{"formula": "TaWRe", "sg": "I4mm", "xc": "DFT-r2SCAN", "cell volume per atom [A^3/atom]": 16.1}
{"formula": "Fe₆PdCuAl₈", "sg": "P4/mmm", "xc": "DFT-r2SCAN", "cell volume per atom [A^3/atom]": 12.7}
{"formula": "Ta₁₅CrC₁₆", "sg": "Im-3m", "xc": "DFT-r2SCAN", "cell volume per atom [A^3/atom]": 11.0}
{"formula": "Sb₂SiSe₅", "sg": "C2/m", "xc": "HSE06+D3", "cell volume per atom [A^3/atom]": 25.8}
{"formula": "C-type Yb₂Si₂O₇", "xc": "DFT-r2SCAN", "cell volume per atom [A^3/atom]": 12.7, "observed": "volume = 12.62 Å³/atom (diffraction)"}
{"formula": "MnRhO₂(SeO₃)", "sg": "P2₁/c", "xc": "r2SCAN+U+rVV10", "cell volume per atom [A^3/atom]": 11.3}
{"formula": "Sr₂ZnCoO₄", "sg": "Cmc2₁", "xc": "r2SCAN+U", "cell volume per atom [A^3/atom]": 14.7}
{"formula": "TaV₅C₃", "sg": "C2/m", "xc": "DFT-r2SCAN", "cell volume per atom [A^3/atom]": 11.6}
{"formula": "LiPbNdIrO₆", "sg": "P2₁", "xc": "DFT-r2SCAN", "cell volume per atom [A^3/atom]": 12.3}
{"formula": "Cu₄Si₃", "sg": "P-3m1", "xc": "DFT-r2SCAN", "cell volume per atom [A^3/atom]": 14.2}
{"formula": "ZrBeB", "sg": "P63/mmc", "xc": "DFT-r2SCAN", "cell volume per atom [A^3/atom]": 11.7}
{"formula": "Zr2MoO6", "sg": "P21/c", "xc": "DFT-r2SCAN", "cell volume per atom [A^3/atom]": 12.4}
{"formula": "InAlSn₃N₄", "sg": "P3m1", "xc": "r2SCAN+rVV10", "cell volume per atom [A^3/atom]": 16.0}
{"formula": "gahnite (ZnAl₂O₄)", "xc": "DFT-HSE06", "cell volume per atom [A^3/atom]": 9.4, "observed": "volume = 9.44 Å³/atom (diffraction)"}
{"formula": "NaBe₄N₃", "sg": "Cmcm", "xc": "DFT-r2SCAN", "cell volume per atom [A^3/atom]": 7.9}
{"formula": "Ti₄Fe₂Ru₇Al", "sg": "R-3m", "xc": "DFT-r2SCAN", "cell volume per atom [A^3/atom]": 13.9}
{"formula": "Co₃ZnGa₃", "sg": "Pmm2", "xc": "DFT-r2SCAN", "cell volume per atom [A^3/atom]": 12.8}
{"formula": "SrCuS₂O₆", "sg": "P-1", "xc": "DFT-r2SCAN", "cell volume per atom [A^3/atom]": 15.3}
{"formula": "AgMoPO₄F₂", "sg": "I-4", "xc": "r2SCAN+rVV10", "cell volume per atom [A^3/atom]": 14.3}
{"formula": "NiPd₆InTe", "sg": "P4/mmm", "xc": "DFT-r2SCAN", "cell volume per atom [A^3/atom]": 16.6}
{"formula": "SrAg₅Bi₃", "sg": "P4/nmm", "xc": "DFT-r2SCAN", "cell volume per atom [A^3/atom]": 24.9}
{"formula": "CaSc2O4", "sg": "Cmcm", "xc": "DFT-r2SCAN", "cell volume per atom [A^3/atom]": 11.8, "observed": "CaSc2O4 (Pnma): volume = 11.80 Å³/atom (diffraction)"}
{"formula": "YFeAl", "sg": "Pnma", "xc": "DFT-r2SCAN", "cell volume per atom [A^3/atom]": 19.6}
{"formula": "Lu₂Fe₃CoSi₄", "sg": "P4/nmm", "xc": "DFT-r2SCAN", "cell volume per atom [A^3/atom]": 14.7}